First-principles data

compound, symmetry, case, theory, remark, result, expt.
1T-PtS2, P-3m1, +2.25% shear strain between [1-100] and [0001], PBEsol0, -, theoretical electronic band gap 1.9 eV, unstrained PtS2 (P-3m1): band gap = 0.95 eV (layer-type structure)
LaCoIn5, P4/mmm, -, PBEsol, -, average volume per atom 23 Å^3/atom, -
AlGaPBi, "Cc, monoclinic", -, HSE06, -, theoretical minimum direct band gap 1.150 eV, -
K4SiCN4, "C2/m, monoclinic", -, PBEsol, doubtful, ⟨ε∞⟩ 3.106; directionally averaged long-wavelength refractive index 1.762, -
Cd4ZnHgSe6, "P1, triclinic", -, HSE06, -, ρ_calc 5.877 g/cm³; average nearest-neighbor distance ⟨dNN⟩ 2.581 Å; a 7.437 Å; lattice parameter b 7.440 Å; c 7.437 Å; average distance from Hg to its 4 nearest neighbors 2.663 Å, -
Y2Rh3Ge, "R-3m, rhombohedral", -, PBEsol, -, N(E) within ~0.2 eV of EF 0.547 states/eV per atom; free-carrier plasma energy averaged over all directions 4.326 eV; Drude ħω_p (ab-plane component) 3.428 eV; Drude ħω_p (c-axis component) 5.712 eV; orientation-averaged ρλ product 12.99 10⁻¹⁶ Ω m²; basal-plane resistivity scaling figure of merit (ρ0λ) 19.43 10⁻¹⁶ Ω m², -
Ba2LaTaO6, C2/m, "-3% biaxial strain in the (001) plane, other dimensions held", PBEsol, -, theoretical electronic band gap 3.6 eV, -
GdPd2In, "Immm, orthorhombic", -, PBEsol, -, N(E) within ~0.4 eV of EF 0.602 states/eV per atom; spin polarization near the Fermi level -4.12 %; largest atomic spin magnetic moment 7.008 Bohr magnetons, -
Au3TaS4, "P-43m, cubic", -, r2SCAN, -, elastic tensor component C44 13.47 GPa; Voigt-Reuss-Hill Poisson ratio ν_VRH 0.286; vL (polycrystal) 2.941 km s⁻¹; transverse wave speed cT in a polycrystalline solid 1.609 km s⁻¹; elastic-constant Debye temperature TD 180.1 K, -
MgHgTe2, P-4m2, -, B3LYP+SOC, -, average volume per atom 36 Å^3/atom, -
β-PbO2, P42/mnm, +1.2% biaxial strain in the (100) plane, LDA, -, average volume per atom 14 Å^3/atom, unstrained PbO2 (P42/mnm): volume = 13.87 Å³/atom (diffraction)
Ba2BiNbO6, "C2/m, monoclinic", -, PBEsol, -, lowest zone-center optical phonon frequency (negative if imaginary) 62.41 cm⁻¹; ⟨ε∞⟩ 6.063; directionally averaged long-wavelength refractive index 2.462, -
Sc5Al2N7, "R-3m, rhombohedral", -, HSE06, -, theoretical minimum direct band gap 2.445 eV, -
V3TiC4, "Cmmm, orthorhombic", -, vdW-DF3-opt1, -, N(E) within ~0.2 eV of EF 0.511 states/eV per atom, -
CaCoCu2, "R3m, rhombohedral", -, HSE06, -, N(E) within ~0.2 eV of EF 0.360 states/eV per atom; spin polarization near the Fermi level -8.74 %; largest atomic spin magnetic moment 1.975 Bohr magnetons, -
FeNi5, "P4/mmm, tetragonal", -, r²SCAN-L, -, formation energy 0.0 eV per atom, -
SrPb5Te6, C2/m, at 4.5 GPa, r2SCAN, doubtful, static εr 64, -
HfSnPt3Se10, "P3m1, trigonal", at 1.5 GPa, r²SCAN+D3(BJ), -, N(E) within ~0.4 eV of EF 0.152 states/eV per atom, -
V4Se3S5, Cm, -, rVV10, -, average volume per atom 19 Å^3/atom, -
NaRhTe2, "R-3m, rhombohedral", -, r²SCAN+D3(BJ)-ATM, doubtful, ⟨ε∞⟩ 15.51; directionally averaged long-wavelength refractive index 3.938, -
delafossite YCuO2, "R-3m, rhombohedral", -, PBEsol, -, average volume per atom 15 Å^3/atom, -
beta-V2O5, -, +1.2% uniaxial strain along [100], rVV10, -, lowest zone-center optical phonon frequency (negative if imaginary) 84.05 cm⁻¹, -
Ti6MoSn, Pm-3, -, r2SCAN, -, N(E) within ~0.2 eV of EF 1.721 states/eV per atom, -
Y4SeS5, "Cm, monoclinic", -, PBEsol, -, ⟨ε∞⟩ 6.561; directionally averaged long-wavelength refractive index 2.562, -
Rb2LiIrBr6, "P-3m1, trigonal", -, r2SCAN, -, average volume per atom 31 Å^3/atom, -
ZrRuNiZn, "Pmmm, orthorhombic", -, PBEsol, -, average volume per atom 14 Å^3/atom, -
Hg2GeTe4, "I-4, tetragonal", +2.25% shear strain between [001] and [100], PBEsol, -, strain-induced change in total energy 0.917 meV per atom; σ_shear 0.416 GPa, -
Cd5OS4, "I-4m2, tetragonal", -, LDA, without LO-TO splitting, highest Γ-point phonon frequency 401 cm⁻¹, -
CoSn, "P63/mmc, hexagonal", -, PBEsol+DMFT, -, maximum dynamically screened moment of a d shell in the paramagnetic state 0.262 Bohr magnetons; maximum instantaneous local moment of a d shell 1.390 Bohr magnetons; quasiparticle mass renormalisation 1.501, -
In2Ti2O7, "C2/m, monoclinic", -3% biaxial strain in the (001) plane, MACE-MPA-0 (machine-learned potential), -, strain-induced change in total energy 16.53 meV per atom; average in-plane stress (σxx + σyy)/2 (tensile > 0) -6.349 GPa, -
MgAt2, "P42/nmc, tetragonal", -, HLE17, -, conduction-band effective mass 0.29 m0, -
BaCa, "P-3m1, trigonal", -, PBEsol, -, ρ_calc 3.046 g/cm³; average nearest-neighbor distance ⟨dNN⟩ 3.989 Å; a 4.079 Å; c 13.42 Å; mean bond length between the Ca site and its 12 nearest neighbours 4.040 Å, -